Calculated properties

| compound | space group | method | average volume per atom [A^3/atom] | experiment |
|---|---|---|---|---|
| TlFe2SnCl8 | P1 | r²SCAN+U+rVV10 | 28.3 | - |
| Bi$_2$InO$_6$Y | P2$_1$/c, monoclinic | DFT (r2SCAN) | 14.4 | - |
| Ag$_3$Sc$_3$Se$_8$Sn | R$\bar{3}$m, rhombohedral | DFT (r2SCAN) | 23.4 | - |
| F$_2$HLi$_3$ | P3m1, trigonal | DFT (r2SCAN) | 9.9 | - |
| C$_{14}$H$_{15}$BrO$_4$S | P$\bar{1}$, triclinic | r²SCAN+rVV10 | 10.0 | - |
| Au$_6$RhZr$_2$ | C2/m, monoclinic | DFT (r2SCAN) | 17.8 | - |
| CuNi$_2$Ti | Pmmn, orthorhombic | DFT (r2SCAN) | 11.8 | - |
| AlCuPd$_2$ | P4/mmm, tetragonal | DFT (r2SCAN) | 13.6 | - |
| CuNiI4 | C2 | r²SCAN+U+rVV10 | 34.2 | - |
| NpO$_6$Pb$_2$Sr | R3, rhombohedral | r²SCAN+U | 16.7 | - |
| Li2Th(AsO4)2 | P21/c | DFT (r2SCAN) | 13.0 | volume 13.12 Å³/atom (293 K, diffraction) |
| K$_2$O$_{11}$Sb$_4$ | C2/m, monoclinic | DFT (r2SCAN) | 15.6 | - |
| F$_{12}$KSc$_3$Tl$_2$ | R$\bar{3}$m, rhombohedral | DFT (r2SCAN) | 17.3 | - |
| CoPt$_2$Te$_6$ | C2/m, monoclinic | r²SCAN+rVV10 | 26.1 | - |
| C$_{24}$H$_{24}$N$_2$O$_8$ | P$\bar{1}$, triclinic | r²SCAN+rVV10 | 8.9 | - |
| MnNiPdAl | F-43m | DFT (r2SCAN) | 13.3 | - |
| C$_{10}$H$_{12}$BrNO$_2$ | P2$_1$, monoclinic | r²SCAN+rVV10 | 9.6 | - |
| Na2TaNbN4 | P2/m | DFT (r2SCAN) | 11.9 | - |
| CuGa2Se3I | Cm | r²SCAN+rVV10 | 24.9 | - |
| Al$_2$CuFe | Fm$\bar{3}$m, cubic | DFT (r2SCAN) | 12.6 | - |
| I$_3$RbTi | C2/m, monoclinic | r²SCAN+U+rVV10 | 39.0 | I3RbTi (P63cm): volume 38.58 Å³/atom (diffraction) |
| Cs4NpBr7 | C2/m | r²SCAN+U | 45.8 | - |
| LiSr2Pt4Ge3 | P-4m2 | DFT (r2SCAN) | 19.4 | - |
| CoSeO3·2H2O | P21/c | r²SCAN+U | 9.7 | - |
| O$_{10}$Ta$_3$U | Fddd, orthorhombic | r²SCAN+U | 13.5 | - |
| Al$_2$GaPd$_6$ | P4$_2$/mnm, tetragonal | DFT (r2SCAN) | 14.4 | - |
| AlPd$_2$ScSr | I$\bar{4}$m2, tetragonal | DFT (r2SCAN) | 21.8 | - |
| IrK$_3$O$_4$ | I4/mmm, tetragonal | DFT (r2SCAN) | 17.6 | - |
| NiScZr | Pnma, orthorhombic | DFT (r2SCAN) | 18.8 | - |
| Sr2PtSbO6 | C2/m | DFT (r2SCAN) | 14.1 | - |
| Ag$_2$BaCl$_8$ | I422, tetragonal | r²SCAN+rVV10 | 28.0 | - |
| Li$_4$Mn$_2$O$_{16}$Ti$_3$V$_3$ | P1, triclinic | r²SCAN+U | 10.5 | - |